Computed values

compound  symmetry  system  functional  volume [Å³ per atom]  experimental value
MgZnHg₄Se₄Te₂  Cm  under 2 GPa pressure  PET-MAD-S 1.6 (machine-learned potential)  29  -
Ti₂Ir₂BiSb  P4̄m2  -  SCAN+rVV10  19  -
Ga₄PAs₂Sb  I4̄2m  -  GFN1-xTB (tight binding)  25  -
CaMnCoP₂  I4̄m2  -  PBEsol  14  -
Al₃P₂As  P3m1  under 2 GPa pressure  r2SCAN  21  -
NbRuCu  P6₃/mmc  -  r2SCAN  14  -
ZrPd₂P₂  P3̄m1  -  AM05  16  -
MgYIn₂O  P4/mmm  -  r2SCAN  22  -
thortveitite-type lutetium pyrosilicate  -  under 12 GPa pressure  PBEsol  12  Lu2Si2O7 (C2/m) at ambient pressure: volume 12.51 Å³/atom (293 K, diffraction)
Ba2Ag  I4/mmm  -  r2SCAN  44  -
Li₃VSe₂Te₂  Cmm2  -  MACE-MPA-0 (machine-learned potential)  33  -
As4SeS3Br4  Cm  -  HSE06+D3  28  -
TaZr2Ge6  C222  -  r2SCAN  17  -
SbS₂  C2/m  under biaxial strain of +0.5% in the (001) plane  optB86b-vdW  23  -
lanthanum monoxide  I4̄3m  -  SevenNet-0 (machine-learned potential)  27  -
alpha-magnesium sulfate  -  -  r2SCAN  11  volume 11.03 Å³/atom (300 K, diffraction)